compound, symmetry, system, theory, remark, result, measured
orthorhombic Ga₂AlAs₃ (gallium aluminum arsenide), Cmc2₁, "(010) surface, 10.4 Å thick film", DFT-PBEsol, -, IP 5.07 eV, -
AlB2-type chromium diboride, -, -, DFT-PBEsol, -, DOS within ~0.2 eV of EF 0.855 states/eV per atom; mean magnitude of the group velocity on the Fermi surface 2.639 10⁵ m/s; electron spin polarization in an energy window around EF 57.93 %; maximum local spin moment 0.645 μB, "ordered moment = 0.5 μB (for Cr, in a cycloidal order, by neutron scattering, on a very thin sample)"
monoclinic KO₃Cl, P2₁/m, -, DFT (r2SCAN), -, atomic volume 17.0 Å³/atom, volume = 17.05 Å³/atom (diffraction)
tetragonal Zn₃STe₂, I4̄m2, -, hybrid DFT (HSE06), -, computed minimum direct energy gap 1.945 eV, -
rhombohedral ordered Ga₀.₅Al₀.₅P, R3m, "neutral point defect Ga_P (next to 1 Al and 3 Ga), 28 atoms per supercell", DFT-PBEsol, "doubtful: the moment doesn't fit the electron count, so bands are partly filled on this k-mesh", net spin magnetic moment per cell 1.675 μB; maximum local spin moment 0.191 μB, -
monoclinic MgBe₃O₄ (magnesium beryllium oxide), Cm, -, DFT-PBE, -, min. optical phonon freq. at Γ (imag. as negative) 210.9 cm⁻¹; mean high-frequency relative permittivity 3.094, -
Th3ScAs4, Pm-3m, -, DFT (r2SCAN), doubtful, "E_mix (ref. ThAs and ScAs, both Fm3̄m) 70.57 meV per atom", -
elpasolite Rb₂NaYF₆, -, "point defect Zr_Y, 1-in-4 replacement", PBEsol0, -, computed width of the largest electronic gap close to EF 7.374 eV; computed highest occupied to lowest unoccupied eigenvalue gap 2.058 eV; net spin magnetic moment per cell 1 μB; maximum local spin moment 0.753 μB, -
monoclinic Ti₂NbN₃ (titanium niobium nitride), C2/m, "(100) surface, 6.5 Å thick film", DFT-PBE, -, surface energy σ 1.21 J m-2, -
trigonal CdMnTe₂ (cadmium manganese telluride), P3̄m1, "(101̄0) surface, 3.7 Å thick film", DFT-PBE, not the ground state, work function φ 4.51 eV, -
orthorhombic CoNi₃Si₈ (cobalt nickel silicide), Cmmm, "neutral point defect Nᵢ, 24-atom supercell, referenced to the pure elements", MACE-MPA-0 (machine-learned potential), -, E_f 0.99 eV, -
TiSnS2Se2, Pm, -, PBE+D3(BJ), without LO-TO splitting, highest Γ-point phonon frequency 334 cm⁻¹, -
hexagonal ordered Hf₀.₅Ti₀.₅N, P6̄m2, "point defect Sn_Ti, 1-in-9 replacement", DFT (r2SCAN), -, substitution energy E_sub 7.06 eV, -
trigonal ordered Ga₀.₅Al₀.₅N, P3m1, "(112̄0) surface, 9.4 Å thick film", HSE06@PBE, -, IP 6.72 eV, -
orthorhombic ordered Zr₀.₅Ti₀.₅N, Amm2, -, DFT (r2SCAN), -, lattice parameter a 4.441 Å; b-axis length 4.448 Å; lattice parameter c 13.32 Å, -
SiC2, P-3m1, "(11-20) surface, 4.4 Å film", DFT-PBEsol, -, computed VBM–CBM gap 0.16 eV, -